Compound & Space group & Case & Theory & Result & expt. \\
\hline
palladium phosphide (Pd3P) & Pnma, #62 & - & r2SCAN & unit cell dimension a 6.054 angstrom; b lattice parameter 7.442 angstrom; lattice parameter c 5.203 angstrom & a = 5.971, b = 7.445, c = 5.166 Å (diffraction, on the paper's own axes) \\
Co4GeSi3 & R3, #146 & Ga(Ge), 1 out of 4 & PBEsol & unit cell dimension a 6.252 angstrom; lattice parameter c 7.726 angstrom; average distance from the dopant site to its 13 nearest neighbors 2.560 angstrom; volumetric strain based on volume per atom 0.059 % & - \\